Calculated properties

rVV10 run on orthorhombic ordered TlI0.5Cl0.5 (Amm2), -1% isotropic strain within the (001) plane (remark: without LO-TO splitting) finished: maximum zone-center phonon frequency (no LO-TO splitting) = 103 cm^-1
PET-OMat-S (machine-learned potential) run on hexagonal Na3Ca3P2Sb (P-62m) (remark: without LO-TO splitting) finished: maximum zone-center phonon frequency (no LO-TO splitting) = 239 cm^-1
PET-OMAD-S (machine-learned potential) run on tetragonal CuLu3Sb2Te2 (P-4m2) (remark: without LO-TO splitting) finished: maximum zone-center phonon frequency (no LO-TO splitting) = 165 cm^-1
AM05 run on trigonal silver aluminum telluride (AgAlTe2) (P3m1) (remark: without LO-TO splitting) finished: maximum zone-center phonon frequency (no LO-TO splitting) = 290 cm^-1
r²SCAN run on trigonal ordered In0.5Al0.5P (P3m1) (remark: without LO-TO splitting) finished: maximum zone-center phonon frequency (no LO-TO splitting) = 417 cm^-1
HSE run on Co2NiGe2 (R3m), at 12 GPa (remark: without LO-TO splitting) finished: maximum zone-center phonon frequency (no LO-TO splitting) = 315 cm^-1
r²SCAN run on tetragonal Y2ZnGeN4 (I-4), lattice parameters set to Sc2ZnGeN4 values (remark: without LO-TO splitting) finished: maximum zone-center phonon frequency (no LO-TO splitting) = 790 cm^-1
r²SCAN+D4 run on orthorhombic ZnLuNO (Pmma) (remark: without LO-TO splitting) finished: maximum zone-center phonon frequency (no LO-TO splitting) = 556 cm^-1
r²SCAN run on hexagonal Ca2NI (P63/mmc), at 1 GPa (remark: without LO-TO splitting) finished: maximum zone-center phonon frequency (no LO-TO splitting) = 477 cm^-1
GGA-PBEsol run on LiSrZnF6 (P312), +1.5% biaxial strain in the (0001) plane, other dimensions held (remark: without LO-TO splitting) finished: maximum zone-center phonon frequency (no LO-TO splitting) = 439 cm^-1
HSE12s run on tetragonal ZrIr2Zn (P4/mmm), +0.75% isotropic strain within the (110) plane (remark: without LO-TO splitting) finished: maximum zone-center phonon frequency (no LO-TO splitting) = 222 cm^-1
r²SCAN run on Sc3Tl2InSe6 (C2/m) (remark: without LO-TO splitting) finished: maximum zone-center phonon frequency (no LO-TO splitting) = 267 cm^-1
LDA run on hexagonal manganese ditelluride (MnTe2) (P63/mmc) (remark: not the ground state; without LO-TO splitting) finished: maximum zone-center phonon frequency (no LO-TO splitting) = 231 cm^-1 [experiment: MnTe2 (Pa-3): highest zone-centre phonon 183 cm⁻¹ (single crystal, polarised Raman scattering)]
EAM (force field) run on monoclinic Ti2TaW5 (C2/m), +3% isotropic strain within the (001) plane (remark: without LO-TO splitting) finished: maximum zone-center phonon frequency (no LO-TO splitting) = 284 cm^-1
GGA-PBEsol run on orthorhombic tantalum(V) nitride, +1.5% isotropic strain within the (010) plane (remark: without LO-TO splitting) finished: maximum zone-center phonon frequency (no LO-TO splitting) = 871 cm^-1 [experiment: Ta3N5 (orthorhombic Ta3N5, Cmcm): highest zone-centre phonon 910 cm⁻¹ (film, 300 K, Raman spectroscopy)]
PET-OMAD-S (machine-learned potential) run on trigonal Sc3In2AlN6 (P-3m1) (remark: without LO-TO splitting) finished: maximum zone-center phonon frequency (no LO-TO splitting) = 641 cm^-1
r²SCAN+D3(BJ) run on rhombohedral HfPt2Se6 (R-3), lattice parameters set to HfPt2S6 values (remark: without LO-TO splitting) finished: maximum zone-center phonon frequency (no LO-TO splitting) = 250 cm^-1
GGA-PBEsol run on SnPtGe (F-43m) (remark: without LO-TO splitting) finished: maximum zone-center phonon frequency (no LO-TO splitting) = 159 cm^-1
r²SCAN run on tetragonal LaZn2Al2 (P4/mmm) (remark: without LO-TO splitting) finished: maximum zone-center phonon frequency (no LO-TO splitting) = 298 cm^-1
PET-OMat-S (machine-learned potential) run on monoclinic Ca2ZnNAs (P21/m) (remark: without LO-TO splitting) finished: maximum zone-center phonon frequency (no LO-TO splitting) = 597 cm^-1
HSE run on orthorhombic ordered Rb0.5Cs0.5O3 (Cmmm) (remark: without LO-TO splitting) finished: maximum zone-center phonon frequency (no LO-TO splitting) = 1411 cm^-1
r²SCAN run on monoclinic Tl2HSBr (P21/m), +2% axial strain in the [100] direction (remark: without LO-TO splitting) finished: maximum zone-center phonon frequency (no LO-TO splitting) = 2623 cm^-1
GGA-PBEsol run on KMnS2 (I-4m2) (remark: not the ground state; without LO-TO splitting) finished: maximum zone-center phonon frequency (no LO-TO splitting) = 332 cm^-1
SevenNet-l3i5+D3(BJ) (machine-learned potential) run on orthorhombic Sr2Mg3O5 (Immm) (remark: without LO-TO splitting) finished: maximum zone-center phonon frequency (no LO-TO splitting) = 572 cm^-1
GGA-PBEsol run on tetragonal Ta2NbSn2 (P4/mbm) (remark: without LO-TO splitting) finished: maximum zone-center phonon frequency (no LO-TO splitting) = 245 cm^-1
r²SCAN run on monoclinic K3NaTe4O10 (Pm) (remark: without LO-TO splitting) finished: maximum zone-center phonon frequency (no LO-TO splitting) = 826 cm^-1
r²SCAN run on orthorhombic MoIr2 (Cmcm) (remark: without LO-TO splitting) finished: maximum zone-center phonon frequency (no LO-TO splitting) = 242 cm^-1
GGA-PBEsol run on cubic NbRu2Al (Fm-3m), +1.6% strain along the [001] axis, no transverse cell relaxation (remark: without LO-TO splitting) finished: maximum zone-center phonon frequency (no LO-TO splitting) = 301 cm^-1
r²SCAN+rVV10 run on hexagonal W2TiMoTe8 (P-6m2), +1.5% strain along the [11-20] axis, no transverse cell relaxation (remark: without LO-TO splitting) finished: maximum zone-center phonon frequency (no LO-TO splitting) = 296 cm^-1
HSE run on WMnMoAl (F-43m) (remark: without LO-TO splitting) finished: maximum zone-center phonon frequency (no LO-TO splitting) = 312 cm^-1
GGA-PBEsol run on orthorhombic CaAuAg (Imma) (remark: without LO-TO splitting) finished: maximum zone-center phonon frequency (no LO-TO splitting) = 205 cm^-1
WC run on trigonal K2AgRhH6 (P-3m1) (remark: without LO-TO splitting) finished: maximum zone-center phonon frequency (no LO-TO splitting) = 1829 cm^-1